Calculated properties

Experiment gives Ca (Fm-3m) a volume of 43.34 Å³/atom (diffraction).
Task: estimate the PET-MAD-S 1.6 (machine-learned potential) result for α-Ca.
Answer: volume 43.1 Å³/atom

Measurements on NbGa3 (I4/mmm) find a volume of 15.65 Å³/atom (293 K, diffraction).
Task: estimate the PBE result for NbGa₃ (space group #139).
Answer: volume 16.3 Å³/atom

Q: What does PET-OMat-S (machine-learned potential) give for B5NP4 (space group Cm) (-2% uniaxial strain along [010])?
A: The volume is 10.3 Å³/atom.

Q: What does PET-OMAD-S (machine-learned potential) give for GeSi₂N₄ (space group #11) (+2.4% uniaxial strain along [001])?
A: The volume is 11.2 Å³/atom.

Task: estimate the PBEsol result for Rb₃In (space group #225) (at 6 GPa).
Answer: volume 33.9 Å³/atom

Q: What does MACE-MPA-0 (machine-learned potential) give for VNbO4 (space group P-421m)?
A: The volume is 11.7 Å³/atom.

Task: estimate the PBEsol result for Fe₆PdNi (space group #123).
Answer: volume 11.7 Å³/atom

Experiment gives NiSi (Pnma) a volume of 12.09 Å³/atom (diffraction).
Q: What does LDA give for B31 NiSi?
A: The volume is 11.5 Å³/atom.

Task: estimate the PET-OMat-S (machine-learned potential) result for Ta₃VSe₁₆I₂ (space group #22).
Answer: volume 28.2 Å³/atom

Q: What does r2SCAN give for HfWO₄ (space group #65)?
A: The volume is 11.9 Å³/atom.

Task: estimate the PET-OMat-S (machine-learned potential) result for HfZr₂NbO₈ (space group #115) (-1.5% biaxial strain in the (110) plane).
Answer: volume 11.1 Å³/atom

Q: What does PBE give for Ge₄S₅Se₃ (space group #8)?
A: The volume is 21.7 Å³/atom.

Task: estimate the PBEsol result for Ru₂PtNiGe₄ (space group #6) (-2% uniaxial strain along [100]).
Answer: volume 14.6 Å³/atom

Q: What does MACE-MPA-0 (machine-learned potential) give for Ni₃Sb₂PBr (space group #5) (+0.75% uniaxial strain along [100])?
A: The volume is 18.8 Å³/atom.

When unstrained Cs2TiF6 (P-3m1) is measured, the volume is 18.59 Å³/atom (295 K, diffraction).
Task: estimate the LDA result for Cs₂TiF₆ (space group #164) (-1.2% uniaxial strain along [1-100]).
Answer: volume 16.7 Å³/atom

Q: What does PET-OMat-S (machine-learned potential) give for CePtIn (space group #189) (+1% biaxial strain in the (0001) plane)?
A: The volume is 23.1 Å³/atom.

Task: estimate the LDA result for W2Sn2S5Se3 (space group Cm).
Answer: volume 21.4 Å³/atom

Task: estimate the PBE result for CoMnFeSn2 (space group Pbcm).
Answer: volume 16.4 Å³/atom

Task: estimate the PBE result for MgCd3Zn4O8 (space group P3m1) (+1% uniaxial strain along [0001]).
Answer: volume 14.1 Å³/atom

Task: estimate the AM05 result for B2 TiCo (space group #221) (-2.25% uniaxial strain along [111]) (remark: doubtful).
Answer: volume 12.5 Å³/atom

Measurements on TiO2 (P42/mnm) find a volume of 10.39 Å³/atom (300 K, diffraction).
Q: What does PET-MAD-S 1.6 (machine-learned potential) give for TiO₂ (space group #154)?
A: The volume is 19.7 Å³/atom.

Q: What does revPBE give for Al₃SbAs₂ (space group #44)?
A: The volume is 26.3 Å³/atom.

Q: What does MACE-MPA-0 (machine-learned potential) give for ZrTa₂VN₄ (space group #65) (at 3 GPa)?
A: The volume is 10.5 Å³/atom.

Q: What does MS2 give for SnGe (space group P63mc) (at 6 GPa)?
A: The volume is 26.2 Å³/atom.